Crystal & Space group & System & Method & Remark & Average volume per atom [Å3/atom] & lab value \\
\hline
Nb3Mo5 & Imm2 & - & HSE06 & - & 16.2 & - \\
IrRhNi4Al6 & I4mm & - & r2SCAN & - & 12.4 & - \\
CsCl-type VRu & - & at 8 GPa & PBEsol & - & 12.8 & VRu (Pm-3m) at ambient pressure: volume 13.37 Å³/atom (diffraction) \\
ScNbRu & Pmmm & - & r2SCAN-L & - & 17.4 & - \\
Cs2BiSbO4 & C2 & - & PBEsol & - & 23.6 & - \\
Sr3Ca3HfO8 & C2/m & -2% uniaxial strain along [001] & HSE06 & - & 15.8 & - \\
ordered Na0.5Li0.5BC & P-6m2 & +2% uniaxial strain along [0001] & CHGNet 0.3.0 (machine-learned potential) & - & 8.9 & - \\
ordered Hf0.25Zr0.25Ti1.5Mn & I4/mmm & at 5 GPa & r2SCAN & - & 14.8 & - \\
Lu2O & P-3m1 & - & SevenNet-l3i5 (machine-learned potential) & - & 16.9 & - \\
TeOCl4 & I4/m & - & rev-vdW-DF2 & - & 23.7 & - \\
LuFe2O4 & R-3m & - & CHGNet 0.3.0 (machine-learned potential) & - & 12.5 & volume 12.34 Å³/atom (diffraction) \\
Si2CSn & Pmm2 & at 3 GPa & r2SCAN & - & 16.4 & - \\
ScGa2BN4 & R3m & - & r2SCAN & - & 10.8 & - \\
ScNi2Pt2Au & Imm2 & +2.4% biaxial strain in the (001) plane & HSE06 & - & 15.3 & - \\
RuTaO4 & P2/c & - & PBEsol & - & 11.0 & - \\
PbAg2AlSe4 & I222 & - & PET-OMat-S (machine-learned potential) & - & 25.0 & - \\
paraelectric LiNbO3 & R-3c & - & r2SCAN & - & 10.6 & volume 10.29 Å³/atom (diffraction) \\
Mn3PtNi4 & I4/mmm & - & SevenNet-0 (machine-learned potential) & doubtful: it relaxed to a cell whose proportions differ from the given one's by over 8% & 12.7 & - \\
LiAuH2 & R-3m & - & mBEEF & - & 10.6 & - \\
CaBeNH & P3m1 & - & HSE06 & - & 10.2 & - \\
NiAs-type BeTe & P63/mmc & - & r2SCAN & - & 19.4 & - \\
Hg2SnGeBi3P & P1 & - & PET-MAD-S 1.6 (machine-learned potential) & - & 32.8 & - \\
AsSe2 & C2/m & - & rev-vdW-DF2 & - & 25.4 & - \\
AgCrP2S6 & P2/c & +1.2% uniaxial strain along [001] & rev-vdW-DF2 & not the ground state & 20.3 & unstrained AgCrP2S6 (P2/c): volume 20.25 Å³/atom (293 K, diffraction) \\
TiAgPtAl & I-4m2 & - & r2SCAN+rVV10 & - & 15.5 & - \\
TaNbC2 & C2/m & - & PBEsol & - & 11.0 & - \\
Nb6W5Ni & Immm & - & SevenNet-0 (machine-learned potential) & - & 16.8 & - \\
Li3NbS2Se2 & Cmm2 & -1.6% biaxial strain in the (100) plane & PBEsol & - & 27.8 & - \\
SrAsH & R3m & +0.75% biaxial strain in the (0001) plane & r2SCAN+rVV10 & - & 22.3 & - \\
SmAgAuGa2 & P4/nmm & - & PBEsol & - & 20.2 & - \\
C5H3BrN2Se2 & P1 & at 4 GPa & r2SCAN+D3(BJ)-ATM & - & 12.5 & - \\
Sc4AsTeSeS & Imma & Imma order with 50% unlike pairs & BEEF-vdW & - & 21.3 & - \\